β-AuTi3 by r2SCAN+D3(BJ)-ATM -> volume per atom 16.3 Å³ per atom; vs measured: volume 16.54 Å³/atom (diffraction)
rhombohedral AlSSi (R-3m) by HSEsol -> calculated E_g^dir 2.087 eV
cubic Ba2O6RuSc (Fm-3m) by SevenNet-0 (machine-learned potential) (remark: not the ground state) -> formation energy from the elements -2.49 eV atom⁻¹
rhombohedral CaMgO2 (R3m), at 4 GPa by DFT-PBEsol (remark: without LO-TO splitting) -> highest optical phonon frequency at Γ 570 cm^-1
hexagonal ordered ScTe0.5Se0.5 (P-6m2), +3% uniaxial strain along [0001] by DFT (r2SCAN) -> density of states within about 0.2 eV of the Fermi energy 0.707 states/eV per atom, average Fermi velocity 3.028 10⁵ m/s, Drude ħω_p (rms average over x, y and z) 2.905 eV, free-carrier plasma energy in the ab plane 2.795 eV, c-axis Drude plasma frequency 3.113 eV, (ρλ)_avg over directions 21.13 10⁻¹⁶ Ω m²
hexagonal Mn3Pb (P6_3/mmc) by DFT (LDA) -> magnetization M 2.69 μ_B/atom
cubic ordered CdSe0.25S0.75 (P-43m) by vdW-DF2 -> energy of mixing ΔE_mix (reference states: CdS and CdSe, both in space group F-43m) 5.156 meV/atom
orthorhombic B4HfLu (Pmmm) by DFT-PBEsol -> volume per atom 10.3 Å³ per atom
tetragonal AlHg3La (I4mm) by SevenNet-l3i5 (machine-learned potential) -> volume per atom 25.1 Å³ per atom
Li2AuGe (F-43m) by BEEF-vdW -> calculated band gap 0.00 eV
tetragonal CuTi4 (I4/mmm) by hybrid DFT (HSE06) -> calculated band gap 0.00 eV
tetragonal AuGe4Ni4PdRh2 (I4mm) by DFT (r2SCAN) -> lowest optical-branch frequency at the BZ center (negative for an imaginary mode) 65.27 cm^-1
orthorhombic ordered Cd0.2Hg0.8S (Imm2) by r2SCAN0 -> calculated E_g^dir 1.442 eV
monoclinic ordered Hf0.5Ti0.5WSi2 (Pm) by DFT (r2SCAN) -> lattice constant a 4.878 angstrom, b-axis lattice constant 4.015 angstrom, lattice parameter c 6.132 angstrom, D_calc 9.766 g/cm^3, mean nearest-neighbour distance 2.540 angstrom, interaxial angle β in the conventional cell 90.81 degrees
monoclinic BiSBr (bismuth sulfobromide) (P2_1/m), -1.6% biaxial strain in the (100) plane by rVV10 (remark: without LO-TO splitting) -> highest optical phonon frequency at Γ 251 cm^-1; vs measured: BiSBr (Pnma): highest zone-centre phonon 287 cm⁻¹ (at room temperature, by Raman spectroscopy, on crystals)
orthorhombic AlCo2NiPtSi (I2_12_12_1) by hybrid DFT (HSE06) -> volume per atom 13.2 Å³ per atom
orthorhombic Br2O2SmY (Imma), +1% biaxial strain in the (001) plane, other dimensions held by rVV10 -> magnetization M 0.83 μ_B/atom
orthorhombic FSSc (Pnma) by hybrid DFT (HSE06) -> calculated band gap 3.15 eV
trigonal CCuS2W2 (P3m1) by DFT (LDA) (remark: doubtful: it includes the strain energy of another functional's geometry) -> formation energy from the elements -0.27 eV atom⁻¹
trigonal BBaBrO3Pb (P3), -2.4% biaxial strain in the (0001) plane by MACE-MPA-0 (machine-learned potential) -> volume per atom 24.1 Å³ per atom
tetragonal HfIn2Sn (I-4m2) by hybrid DFT (HSE06) (remark: without LO-TO splitting) -> highest optical phonon frequency at Γ 149 cm^-1
Pt4Mg3In5 (P-43m) by DFT (r2SCAN) -> formation energy from the elements -0.66 eV atom⁻¹
tetragonal IK2NaO (P4/mmm) by DFT-PBEsol (remark: without LO-TO splitting) -> highest optical phonon frequency at Γ 345 cm^-1
tetragonal AsBi3Ca4K4 (I4mm) by DFT (r2SCAN) -> volume per atom 39.1 Å³ per atom
WFe3Si2 (P4/mmm), +1.5% uniaxial strain along [100] by HSE12 -> density of states within about 0.2 eV of the Fermi energy 0.240 states/eV per atom, elastic strain energy 3.273 meV/atom, axial stress under uniaxial loading (tensile positive) 6.976 GPa
triclinic AgAlCuTe3 (P1) by DFT (r2SCAN) -> density of states within about 0.4 eV of the Fermi energy 0.474 states/eV per atom, largest normal-mode wavenumber at the simulation cell's Brillouin-zone center 317.9 cm^-1
rhombohedral InMg2N (R-3m) by r2SCAN+SOC -> formation energy from the elements -0.57 eV atom⁻¹
orthorhombic ErO4W (Cmmm) by MACE-MPA-0 (machine-learned potential) -> shear modulus (VRH average) 76.01 GPa, VRH Young's modulus 199.3 GPa, Poisson's ratio (Hill) 0.311, polycrystalline longitudinal sound velocity 5.673 km s⁻¹, transverse acoustic velocity v_T in polycrystalline form 2.972 km s⁻¹, θ_D from the mean sound velocity 417.2 K
cubic BiErPt (F-43m), on the lattice of ErPtSb by PBEsol+SOC -> magnetization M 0.86 μ_B/atom
Pt5Sn (C2/m) by MS1 -> volume per atom 15.5 Å³ per atom
rhombohedral O12WY6 (R-3), -1.2% uniaxial strain along [0001] by PET-MAD-S 1.6 (machine-learned potential) -> lowest optical-branch frequency at the BZ center (negative for an imaginary mode) 110.7 cm^-1
orthorhombic ordered Sr0.25Ca0.75Te0.5S0.5 (Cmmm), +0.75% biaxial strain in the (001) plane by DFT (r2SCAN) -> calculated E_g^dir 2.249 eV